Computed values

PtAl2 [P4/mmm, No. 123] by GGA-PBE → volume per atom 17.8 A^3/atom [measured: PtAl2 (Fm-3m): volume = 17.20 Å³/atom (diffraction)]
BaSrIrO4 [I4mm] by MACE-MPA-0 (machine-learned potential) → volume per atom 15.1 A^3/atom
RbAgF3 [Pm-3m, No. 221] by r²SCAN → volume per atom 16.5 A^3/atom [measured: RbAgF3 (I4/mcm): volume = 16.94 Å³/atom (diffraction)]
InGaO3 [Cm, No. 8], +1.5% uniaxial deformation along [010] by GGA-PBEsol → volume per atom 12.1 A^3/atom [measured: unstrained InGaO3 (P63/mmc): volume = 11.42 Å³/atom (diffraction)]
Al2O3 [Cmc2_1, No. 36] by MACE-MPA-0+D3(BJ) (machine-learned potential) → volume per atom 13.5 A^3/atom [measured: Al2O3 (R-3c): volume = 8.50 Å³/atom (diffraction)]
SnWO5 [I4mm, No. 107] by GGA-PBE → volume per atom 19.1 A^3/atom
NiP2SiSe6 [C2] by rev-vdW-DF2 → volume per atom 22.0 A^3/atom
PbGeSi4 [Imm2, No. 44] by GGA-PBEsol → volume per atom 23.2 A^3/atom
body-centered tetragonal In by r²SCAN → volume per atom 26.3 A^3/atom [measured: volume = 26.14 Å³/atom (diffraction)]
fcc Ti, pressure: 2 GPa by PET-MAD-S 1.6 (machine-learned potential) → volume per atom 17.3 A^3/atom [measured: Ti (P63/mmc) at ambient pressure: volume = 17.66 Å³/atom (diffraction)]
Ti3Ta3Al2C4 [P-3m1], -1.2% biaxial strain in the (0001) plane by GGA-PBE → volume per atom 12.9 A^3/atom
Mg2CdZnO4 [P4/mmm], +2% uniaxial strain along [110] by LDA → volume per atom 10.4 A^3/atom
MgGa5P4 [R3m, No. 160] by GFN1-xTB (tight binding) → volume per atom 24.7 A^3/atom
ZrGeSiO6 [P2, No. 3] by PET-OMat-S (machine-learned potential) → volume per atom 18.6 A^3/atom
CaCdGeP2 [P63mc], -1% uniaxial strain along [11-20] by r²SCAN → volume per atom 23.2 A^3/atom
BiTaO4 [I4_1/a, No. 88] by PET-OMAD-S (machine-learned potential) → volume per atom 13.2 A^3/atom [measured: BiTaO4 (Pnna): volume = 13.72 Å³/atom (diffraction)]
antiperovskite Ti3InC [Pm-3m] by GGA-PBEsol → volume per atom 14.8 A^3/atom
Au6CdZrSe6 [R3, No. 146], pressure: 4 GPa by GGA-PBE → volume per atom 22.5 A^3/atom
HgZnS2 [P3m1, No. 156], pressure: 4 GPa by Stillinger-Weber (force field) → volume per atom 21.4 A^3/atom
ZrTiSi2 [Pmc2_1, No. 26], (001) biaxial strain, ε = -1.2% by SevenNet-l3i5 (machine-learned potential) → volume per atom 16.4 A^3/atom
Mg2GeSiN4 [Pc, No. 7], -1.6% uniaxial deformation along [100] by GGA-PBEsol → volume per atom 11.1 A^3/atom
Hf2Ru2AsP [P-6, No. 174], (0001) biaxial strain, ε = -1% by SevenNet-0 (machine-learned potential) → volume per atom 15.8 A^3/atom
VRuO4 [Cmmm, No. 65], (001) biaxial strain, ε = +1% by GGA-PBEsol → volume per atom 10.0 A^3/atom
Cd3STe2 [I4/mmm] by PET-MAD-S 1.6 (machine-learned potential) → volume per atom 25.9 A^3/atom